According to r²SCAN, Cd5HgS4Se2 (space group P-3m1, trigonal) (remark: without LO-TO splitting) has an ω_max(Γ) of 258 1/cm.
According to MACE-MPA-0 (machine-learned potential), FeCo4Zn3 (space group P4/mmm, tetragonal) (remark: without LO-TO splitting) has an ω_max(Γ) of 233 1/cm.
At the EAM (force field) level, Au3Pd2 (space group Immm, orthorhombic) (remark: without LO-TO splitting) shows an ω_max(Γ) of 156 1/cm.
According to GGA-PBEsol, ScYSe3 (space group P2_1/m, monoclinic) (in the ScBiSe3 lattice) (remark: without LO-TO splitting) has an ω_max(Γ) of 288 1/cm.
According to GGA-PBEsol, CaReF6 (space group R-3, rhombohedral) (ε_biax = +2% in the (11-20) plane, all other strains zero) (remark: without LO-TO splitting) has an ω_max(Γ) of 644 1/cm.
According to PET-OMat-S (machine-learned potential), Ga3PAsSb (space group Imm2, orthorhombic) (remark: without LO-TO splitting) has an ω_max(Γ) of 315 1/cm.
According to r²SCAN+D3(BJ), NbO2F (space group Cc) (remark: without LO-TO splitting) has an ω_max(Γ) of 997 1/cm.
According to rev-vdW-DF2, orthorhombic silicon diselenide (space group Ibam, orthorhombic) (at 0.5 GPa) (remark: without LO-TO splitting) has an ω_max(Γ) of 485 1/cm. Experiment gives SiSe2 (bulk chain structure of edge-sharing tetrahedra, Ibam) at ambient pressure a highest zone-centre phonon of 515 cm⁻¹ (Raman).
According to SG4, Sr3CaSe8 (space group P2, monoclinic) (uniaxial strain ε = +2.4% along [001]) (remark: without LO-TO splitting) has an ω_max(Γ) of 232 1/cm.
According to HSE, SnZrPb2O7 (space group C2, monoclinic) (remark: without LO-TO splitting) has an ω_max(Γ) of 691 1/cm.
At the r²SCAN level, chalcopyrite beryllium silicon nitride (biaxially strained by +2% in the (110) plane) (remark: without LO-TO splitting) shows an ω_max(Γ) of 875 1/cm.
At the r²SCAN level, HfTaO4 (space group I4_1md, tetragonal) (remark: without LO-TO splitting) shows an ω_max(Γ) of 687 1/cm.
At the GGA-PBEsol level, CuBiTe (space group Pmn2_1, orthorhombic) (remark: without LO-TO splitting) shows an ω_max(Γ) of 176 1/cm.
According to PET-OMat-S (machine-learned potential), CdZn4SSe4 (space group R3m, rhombohedral) (remark: without LO-TO splitting) has an ω_max(Γ) of 299 1/cm.
At the GGA-PBEsol level, rock-salt ScSe (space group Fm-3m) (+2% biaxial strain in the (001) plane) (remark: without LO-TO splitting) shows an ω_max(Γ) of 255 1/cm.
At the r²SCAN level, Ti4PdPt3Ge4 (space group P-43m) (remark: without LO-TO splitting) shows an ω_max(Γ) of 291 1/cm.